Calculated properties

Pb_Cu in stannite Cu2CdSnSe4 (sublattice concentration 1/8) was studied in hybrid DFT (HSE06), where its calculated largest gap near E_F equals 0.323 eV and its calculated energy gap between occupied and unoccupied states equals 0.000 eV. Experimentally, undoped Cu2CdSnSe4 (I-42m) has a band gap of 0.89 eV.
Within rVV10, a neutral Zr vacancy in ZrNbTe4 [P-3m1] (24-atom cell, from the pure elements) is found to have a formation enthalpy of 3.99 eV.
Within HSE12s, BaPtGaSnGe [Aem2] is found to have an atomic volume of 23.4 Å3/atom.
ZnAl4As4Se [R3m] was studied in DFT (r2SCAN), where its enthalpy of formation equals -0.67 eV atom⁻¹.
Neutral v_Ni in Sr2NiCuSb2 [No. 187] (24 atoms per supercell) was studied in hybrid DFT (HSE06) (remark: doubtful), where its average DOS within approximately ±0.4 eV of the Fermi level equals 0.242 states/eV per atom.
Within DFT (r2SCAN), a neutral Y vacancy in Mg3YZn3 [P63/m] (28-atom cell, from the pure elements) is found to have a formation enthalpy of 2.28 eV.
Within HSE03, a (110)-oriented surface of OsSbTe [No. 14] (8.9 Å thick layer) is found to have a work function Φ of 4.73 eV.
Within DFT (LDA), a (110)-oriented surface of TiMnIrSn [No. 216] (4.4 Å thick layer) (remark: doubtful) is found to have a work function Φ of 4.31 eV.
Mo_Mg in antifluorite Mg2Ge (sublattice concentration 1/32) was studied in vdW-DF, where its calculated largest gap near E_F equals 0.321 eV and its calculated energy gap between occupied and unoccupied states equals 0.000 eV. Experimentally, undoped Mg2Ge (Fm-3m) has a band gap of 0.57 eV (0 K, indirect).
Within hybrid DFT (HSE06), Hf_Ca (site 2 of 3) in breyite (CaSiO3) (sublattice concentration 1/6) is found to have a calculated largest gap near E_F of 4.666 eV, a calculated energy gap between occupied and unoccupied states of 0.896 eV, a total spin moment m_s of the cell of 1.999 Bohr magnetons and a maximum atom-resolved spin moment of 0.799 Bohr magnetons.
Within HISS, Ba5In2Sn [Fmmm] is found to have an average DOS within approximately ±0.4 eV of the Fermi level of 0.816 states/eV per atom.
Within PBEsol+DMFT, neutral v_S (site 3 of 4) in wurtz-kesterite Ag2FeSiS4 (32 atoms per supercell) is found to have a largest paramagnetic-state d-shell local moment at long times of 3.340 Bohr magnetons and a maximum instantaneous local moment of a d shell of 3.414 Bohr magnetons.
Within HSE06+D3(BJ), an isolated sheet of TaW2S3Se3 [No. 8] (3-layer-thick film) (remark: doubtful) is found to have a work function Φ of 5.41 eV.
Zr_Ti in TiBiAl2O6 [No. 146] (sublattice concentration 1/4) was studied in hybrid DFT (HSE06), where its average DOS within approximately ±0.4 eV of the Fermi level equals 0.008 states/eV per atom, its total spin moment m_s of the cell equals 4 Bohr magnetons and its maximum atom-resolved spin moment equals 0.784 Bohr magnetons.
Bi3Sb3Se4S2Te3 [No. 1] was studied in HSE06+D3, where its atomic volume equals 29.4 Å3/atom.
V4GaSi [No. 123] was studied in BLYP, where its average DOS within approximately ±0.4 eV of the Fermi level equals 0.817 states/eV per atom.
A (101)-oriented surface of Sr2PdIn2Sn4 [No. 139] (17.0 Å thick layer) was studied in r²SCAN+D3(BJ)-ATM, where its surface energy γ equals 0.63 J/m2.
A neutral Zr vacancy (14-fold site) in Zr6FeBi2 [P31m] (27-atom cell) was studied in hybrid DFT (HSE06), where its average DOS within approximately ±0.4 eV of the Fermi level equals 0.612 states/eV per atom.
The (101) surface of HgGa2Po4 [I-42m] (16.5 Å film) was studied in DFT (r2SCAN), where its nearest-neighbor distance averaged over all atoms equals 2.733 angstrom, its geometric slab thickness excluding atomic radii equals 15.76 angstrom and its minimum interatomic distance equals 2.616 angstrom.
Within r²SCAN+D4+SOC, ZnSe [No. 160] (remark: doubtful: it includes the strain energy of another functional's geometry) is found to have an enthalpy of formation of -0.83 eV atom⁻¹. When ZnSe (F-43m) is measured, the formation enthalpy is -163 kJ/mol (298 K).
Br_Se in NaAlSe2 [No. 122] (sublattice concentration 1/16) was studied in hybrid DFT (HSE06), where its calculated largest gap near E_F equals 2.787 eV, its calculated energy gap between occupied and unoccupied states equals 0.320 eV, its total spin moment m_s of the cell equals 1 Bohr magnetons and its maximum atom-resolved spin moment equals 0.143 Bohr magnetons.
Within AM05, the (010) surface of Ba3Ag2Sn2 [C2/m] (7.4 Å film) is found to have a work function Φ of 1.92 eV.
Within DFT (PBEsol), HfZrTi6Ge4 [No. 38] (remark: doubtful: it relaxed to a cell whose proportions differ from the given one's by over 8%) is found to have an atomic volume of 16.6 Å3/atom.
Neutral v_Ni in cubic Laves phase GdNi2 (24 atoms per supercell) was studied in HSE03, where its total spin moment m_s of the cell equals 55.56 Bohr magnetons and its maximum atom-resolved spin moment equals 7.337 Bohr magnetons.